Simulation summary

compound, symmetry, case, measured, method, remark, result
Ba2TiSnO6, P4/mmm, under biaxial strain of +1% in the (001) plane, -, DFT-LDA, doubtful, directional harmonic mean hole mass ⟨1/m_h*⟩⁻¹ 1.151 m0
ZrGeO4, Cmmm, -, "ZrGeO4 (I41/a): highest zone-centre phonon 802 cm⁻¹ (powder, Raman spectroscopy)", DFT (PBEsol), without LO-TO splitting, highest optical phonon frequency at Γ 781 cm-1
Ni2InSb, P21, P = 6 GPa, -, DFT (PBEsol), -, DOS within ~0.2 eV of E_F 0.433 states/eV per atom
HfSnSe2S2, -, "2D sheet, uniaxial strain ε_yy = +0.8%, y in-plane and ⊥ shortest lattice vector", -, PET-OMat-S+D3(BJ) (machine-learned potential), -, "strain energy per atom 0.430 meV per atom; σ_2D (uniaxial, tensile positive) 0.423 N/m"
Na2BaMgP2O8, P-3, under biaxial strain of -0.75% in the (0001) plane, unstrained Na2BaMgP2O8 (P-3): volume 12.17 Å³/atom (diffraction), PET-MAD-S 1.6 (machine-learned potential), -, volume per atom 12.0 A^3/atom
Fe6CoNi, P4/mmm, lattice fixed to that of Fe6PtNi, -, DFT (PBE), -, DOS within ~0.2 eV of E_F 0.831 states/eV per atom; spin polarization around the Fermi energy -55.30 %; largest local magnetic moment (spin contribution) 2.730 Bohr magnetons
Ge4SSe3, Pm, +2% uniaxial strain along [100], -, r2SCAN+rVV10, -, cell length a 4.610 Å; b-axis length 3.729 Å; cell parameter along the c axis 10.84 Å; ρ 4.984 g/cc; nearest-neighbor distance averaged over all atoms 2.502 Å; shortest Ge–neighbor distance in the first coordination shell 2.418 Å
ScTaO4, Cmmm, lattice fixed to that of AlTaO4, -, DFT (PBE), -, calculated minimum vertical band gap 2.782 eV
SnGe, F222, -, -, SCAN, -, DOS within ~0.2 eV of E_F 0.430 states/eV per atom
alpha-MnTe, -, -, volume 25.25 Å³/atom (diffraction), DFT (PBE), not the ground state, volume per atom 22.8 A^3/atom
LiCaSn, P-6m2, -, -, DFT (r2SCAN), -, calculated VBM–CBM gap 0.00 eV
NaAuTe, P4/nmm, -, -, DFT-LDA, -, Voigt–Reuss–Hill shear modulus 8.20 GPa; isotropic Young's modulus in the Voigt–Reuss–Hill (VRH) scheme 23.06 GPa; C11 76.09 GPa; C12 12.50 GPa; C13 32.34 GPa; C33 63.61 GPa
PtNi3, Pmmm, +2.4% axial strain in the [010] direction, unstrained Ni0.75Pt0.25 (alloy): saturation moment per atom 0.44 μB, DFT (PBEsol), -, magnetic moment per atom 0.58 Bohr magnetons per atom
Pb5SSe2Te2, R3m, under biaxial strain of +1.2% in the (0001) plane, -, GFN1-xTB (tight binding), -, strain energy per atom 1.756 meV per atom; mean in-plane stress σ_∥ (positive = tensile) 0.865 GPa
fluorite-type SrF2, -, under biaxial strain of -0.5% in the (110) plane, unstrained SrF2 (Fm-3m): volume 15.54 Å³/atom (diffraction), DFT (r2SCAN), -, volume per atom 16.1 A^3/atom
TaSi3C4, Pm, P = 3 GPa, -, PET-MAD-S 1.6 (machine-learned potential), -, volume per atom 11.9 A^3/atom
hcp Ir, P63/mmc, +2% biaxial strain in the (0001) plane, -, LAK, -, DOS within ~0.2 eV of E_F 1.292 states/eV per atom; mean in-plane stress σ_∥ (positive = tensile) 10.33 GPa
Na2Ti2Sb2O, I4/mmm, -, -, DFT (r2SCAN), -, magnetic moment per atom 0.21 Bohr magnetons per atom
CsRbClI, P4mm, under biaxial strain of -2.4% in the (001) plane, -, DFT (PBEsol), doubtful, directional harmonic mean hole mass ⟨1/m_h*⟩⁻¹ 1.141 m0
GdYBi2, R-3m, lattice fixed to that of GdYSb2, -, DFT (PBEsol), "doubtful: the average over energy may be far from the value at the Fermi level itself, and can even change the other way", DOS within ~0.2 eV of E_F 0.187 states/eV per atom; mean carrier speed at the Fermi energy 5.296 10⁵ m/s; spin polarization around the Fermi energy -9.73 %
TiO2, P3121, -1% axial strain in the [0001] direction, "unstrained TiO2 (P42/mnm): volume 10.39 Å³/atom (300 K, diffraction)", Buckingham (force field), -, volume per atom 21.4 A^3/atom
HfVTi2O8, Cmm2, -, -, DFT (PBEsol), -, volume per atom 10.8 A^3/atom
orthorhombic tridymite (SiO2), C2221, under biaxial strain of -2.4% in the (001) plane, -, DFT (PBE), -, distance from silicon to the furthest atom in its first coordination sphere 1.627 Å; perpendicular strain ε_⊥ along the (001) normal 0.173 %
NbVNi6, C2/m, -, -, vdW-DF-C09, -, DOS within ~0.2 eV of E_F 0.535 states/eV per atom
Zr2TiSSe5, Cm, +1% axial strain in the [010] direction, -, r2SCAN+D3(BJ), -, "strain energy per atom 0.788 meV per atom; uniaxial stress (+ tensile, − compressive) 1.134 GPa"
AuZn4Al5, Cm, -, -, SCAN, -, calculated VBM–CBM gap 0.00 eV
Ca2ZrHfO6, I4/m, -, -, SevenNet-l3i5 (machine-learned potential), without LO-TO splitting, highest optical phonon frequency at Γ 815 cm-1
NaInBr4, P3m1, -, -, SevenNet-l3i5+D3(BJ) (machine-learned potential), -, softest optical mode frequency at q = 0 (negative if unstable) 40.10 cm-1
NiCu, Fdd2, -, -, RPBE, -, magnetic moment per atom 0.17 Bohr magnetons per atom
PbZnS2, R-3m, -, -, SevenNet-l3i5 (machine-learned potential), -, volume per atom 21.4 A^3/atom
Ba2BiNbO6, P4/mmm, -, -, MACE-MPA-0 (machine-learned potential), -, softest optical mode frequency at q = 0 (negative if unstable) -256.0 cm-1
TiNbGe2, Cmmm, -, -, MACE-MPA-0 (machine-learned potential), without LO-TO splitting, highest optical phonon frequency at Γ 254 cm-1